Calculations on BaO5Y2Zn in Pnma with r²SCAN+D3 yield a formation energy from the elements of -3.21 eV/atom.
With DFT (LDA), we obtain for bismuth silicon oxide in I23 a formation energy from the elements of -1.63 eV/atom.
Calculations on MgCr2O4 in Fd-3m with DFT (r2SCAN) yield a formation energy from the elements of -2.64 eV/atom. When MgCr2O4 (Fd-3m) is measured, the formation enthalpy is -1777.8 kJ/mol (spinel, 298 K).
Calculations on lead tetraborate in Pmn21 with DFT-PBE yield a formation energy from the elements of -2.22 eV/atom. Experimentally, PbB4O7 (Pmn21) has a formation enthalpy of -2858 kJ/mol, or -2.468 eV/atom (298 K).
With BLYP, we obtain for SrCrO4 in P21/c a formation energy from the elements of -2.58 eV/atom. As measured, it has a formation enthalpy of -1435 kJ/mol (monoclinic).
With HSE06, corrected for spin-orbit coupling, we obtain for Ni12P7Yb2 in P-6 a formation energy from the elements of -0.72 eV/atom.
With optB88-vdW, we obtain for Ag3Ba4Ge20 in Pm-3n a formation energy from the elements of -0.29 eV/atom.
Calculations on Cs2SnI6 in Fm-3m with hybrid DFT (HSE06) yield a formation energy from the elements of -1.02 eV/atom.
With DFT (r2SCAN), we obtain for C2CoLu in Amm2 a formation energy from the elements of -0.36 eV/atom.
With DFT-PBEsol, we obtain for MgGa2S4 in C2/c a formation energy from the elements of -0.93 eV/atom.
Calculations on GaPd2 in Pnma with revPBE yield a formation energy from the elements of -0.62 eV/atom. In the lab, GaPd2 (Pnma) shows a formation enthalpy of -193.2 kJ/mol, or -0.6675 eV/atom (powder, direct synthesis calorimetry).
Calculations on B2 CoTi in Pm-3m with optB88-vdW yield a formation energy from the elements of -0.43 eV/atom. Measurements on it find a formation enthalpy of -82.6 kJ/mol (298 K, direct synthesis calorimetry).
Calculations on tetragonal Heusler FeRh2Sn with DFT (r2SCAN) yield a formation energy from the elements of -0.38 eV/atom.
With revTPSS, we obtain for C15 LaRu2 a formation energy from the elements of -0.03 eV/atom.
Calculations on CdI2-type cobalt(II) bromide with revTPSS (remark: it relaxed far from the starting structure) yield a formation energy from the elements of -0.39 eV/atom. As measured, it has a formation enthalpy of -220.9 kJ/mol (C6, 298 K).
With B3LYP, we obtain for pyrite-type zinc disulfide a formation energy from the elements of -0.45 eV/atom.